1. hafnium orthosilicate (HfSiO4) (I4_1/amd): PET-OMAD-S (machine-learned potential) bulk elastic modulus 222 GPa
2. Zn3Cd2S2Te3 (R3m): Stillinger-Weber (force field) bulk elastic modulus 64 GPa
3. InVTiC (P6_3mc): GGA-PBEsol bulk elastic modulus 141 GPa
4. In8NP7 (P-4m2): GGA-PBEsol bulk elastic modulus 71 GPa
5. Ag2KRbSe2 (P-3m1): PET-OMat-S+D3(BJ) (machine-learned potential) bulk elastic modulus 31 GPa
6. Al3NiCuIrZr3 (P-6): PET-OMat-S (machine-learned potential) bulk elastic modulus 131 GPa
7. YAg (Pm-3m): PET-OMAD-S (machine-learned potential) bulk elastic modulus 68 GPa [measured: bulk modulus = 70.1 GPa (single crystal, from measured single-crystal elastic constants)]
8. CdScCsBr6 (P312): GGA-PBEsol bulk elastic modulus 14 GPa
9. Cu2GeCl6 (R-3): LDA bulk elastic modulus 32 GPa
10. InLi4La (Cmmm): GGA-PBEsol bulk elastic modulus 29 GPa
11. Ca2Co3Zn (R-3m): MACE-MPA-0 (machine-learned potential) bulk elastic modulus 77 GPa
12. CaSb2HfO6 (R3): GGA-PBEsol bulk elastic modulus 34 GPa